Calculated properties

At the GFN1-xTB (tight binding) level, TaNb<sub>3</sub>S<sub>8</sub> in #187 shows a N(E) within ~0.4 eV of E<sub>F</sub> of 0.902 states/eV per atom. According to r2SCAN, Ta<sub>3</sub>V<sub>3</sub>B<sub>8</sub> in #8 (-3.6% isotropic strain within the (001) plane) has a N(E) within ~0.4 eV of E<sub>F</sub> of 0.327 states/eV per atom, an energy difference ΔE with respect to the unstrained lattice of 53.67 meV per atom and a ⟨σ<sub>∥</sub>⟩ (tension positive) of -26.11 GPa. According to RPBE, Ta<sub>9</sub>Co<sub>2</sub>S<sub>6</sub> in #189 (+1.5% (0001) biaxial strain, out-of-plane dimension fixed) has a N(E) within ~0.4 eV of E<sub>F</sub> of 0.512 states/eV per atom. According to LDA, Ta<sub>2</sub>WMoSe<sub>8</sub> in #156 (-1.5% [11-20] uniaxial strain) has a N(E) within ~0.4 eV of E<sub>F</sub> of 0.363 states/eV per atom. At the PBE level, La4PdNiO8 in C2/m (remark: not the ground state) shows a N(E) within ~0.4 eV of E<sub>F</sub> of 0.178 states/eV per atom, an electron spin polarization in an energy window around E<sub>F</sub> of -15.84 % and a maximum site-projected spin moment of 0.964 μ_B. At the PBE level, ScMn<sub>2</sub> in #194 (in the TaMn<sub>2</sub> lattice) shows a N(E) within ~0.4 eV of E<sub>F</sub> of 1.084 states/eV per atom. At the PBEsol+U level, HfMo<sub>2</sub>TiO<sub>8</sub> in #10 (+1.5% [001] uniaxial strain) shows a N(E) within ~0.4 eV of E<sub>F</sub> of 0.114 states/eV per atom, an electron spin polarization in an energy window around E<sub>F</sub> of 99.69 % and a maximum site-projected spin moment of 1.772 μ_B. At the PBEsol level, iron in #213 shows a N(E) within ~0.4 eV of E<sub>F</sub> of 1.733 states/eV per atom, an electron spin polarization in an energy window around E<sub>F</sub> of 9.75 % and a maximum site-projected spin moment of 2.246 μ_B. In the lab, Fe (γ (fcc), Fm-3m) shows an ordered moment of 0.7 μB (for Fe, approximate, metastable γ-Fe at low temperature). At the PBEsol level, L10 iron palladium in #123 (FM) shows a N(E) within ~0.4 eV of E<sub>F</sub> of 0.743 states/eV per atom, an electron spin polarization in an energy window around E<sub>F</sub> of -58.63 % and a maximum site-projected spin moment of 2.890 μ_B. In the lab, FePd (P4/mmm) shows an ordered moment of 3.01 μB (for Fe, extrapolated from room temperature to 0 K, by neutron diffraction). According to LDA, HfZrMo<sub>2</sub>Si<sub>2</sub> in #26 has a N(E) within ~0.4 eV of E<sub>F</sub> of 0.480 states/eV per atom. At the BLYP level, VNb<sub>2</sub>TaO<sub>8</sub> in #10 (-2% [100] uniaxial strain) (remark: doubtful) shows a N(E) within ~0.4 eV of E<sub>F</sub> of 0.461 states/eV per atom, an electron spin polarization in an energy window around E<sub>F</sub> of 32.38 % and a maximum site-projected spin moment of 1.747 μ_B. According to PBE+D3(BJ), AuGaS<sub>2</sub> in #187 (in the AuGaSe<sub>2</sub> lattice) has a N(E) within ~0.4 eV of E<sub>F</sub> of 0.609 states/eV per atom.